Simulation summary

crystal & symmetry & case & method & volume [Å³ per atom] & observed \\
\hline
CaGa2S3Se & P1 & - & SOGGA & 22.6 & - \\
MoN & P63/mmc & +0.75% uniaxial strain along [0001] & PET-MAD-S 1.6 (machine-learned potential) & 10.0 & unstrained MoN (P63mc): volume 10.01 Å³/atom (diffraction) \\
WCoPt intermetallic & Imm2 & -2% [010] uniaxial strain & LDA & 13.2 & - \\
ZrGe & P63/mmc & - & r2SCAN & 20.4 & - \\